Simulation summary

Task: estimate the SCAN result for tetragonal Mn$_2$NCl (P$\bar{4}$m2).
Answer: magnetization M 1.58 μ_B/atom

Q: What does PBEsol give for Co8Si3Ge (Pm)?
A: The cell volume per atom is 10.5 Å^3/atom.

Q: What does PBE give for rhombohedral ordered Mg$_{0.5}$Zn$_{0.5}$S$_{0.5}$Se$_{0.5}$ (R3m) (remark: doubtful: it includes the strain energy of another functional's geometry)?
A: The formation energy per atom is -0.86 eV atom⁻¹.

Q: What does PBE give for orthorhombic Al$_3$AsSb$_2$ (Imm2)?
A: The lowest optical phonon frequency at Γ (imaginary shown as negative) is 66.15 cm-1.

Q: What does PBEsol give for tetragonal CaSc$_2$ZrO$_6$ (I$\bar{4}$2m) (P = 5 GPa)?
A: The calculated band-gap energy is 2.65 eV.

Q: What does PBE0@PBE give for trigonal ordered Mg$_{0.5}$Cd$_{0.5}$S (P3m1) (-1% uniaxial strain parallel to [11$\bar{2}$0])?
A: The calculated min. direct gap is 3.662 eV.

Task: estimate the HSE06 result for AlBNAs (P3m1) (on the lattice of AlBNP).
Answer: calculated band-gap energy 0.00 eV

Task: estimate the LDA result for ScTaPt2Ga2 (Pmc21) (remark: doubtful: it includes the strain energy of another functional's geometry).
Answer: formation energy per atom -0.75 eV atom⁻¹

Q: What does PBEsol give for anatase (TiO$_2$) (anatase-type starting geometry)?
A: The formation energy per atom is -3.16 eV atom⁻¹.
When it is measured, the formation enthalpy is -939.7 kJ/mol (anatase, 298 K).

Task: estimate the PBEsol result for cubic LuH$_2$ (remark: without LO-TO splitting).
Answer: maximum zone-center phonon frequency (no LO-TO splitting) 1206 cm-1
Experimentally, it has a highest zone-centre phonon of 1200 cm⁻¹ (powder, Raman spectroscopy).

Task: estimate the PW91 result for orthorhombic SrZrO$_3$ (Amm2) (remark: doubtful: it includes the strain energy of another functional's geometry).
Answer: formation energy per atom -3.37 eV atom⁻¹
As measured, SrZrO3 (Pnma) has a formation enthalpy of -1778.2 kJ/mol (298 K).

Q: What does PBEsol give for a sheet of ZrS3?
A: The electron affinity is 4.92 eV.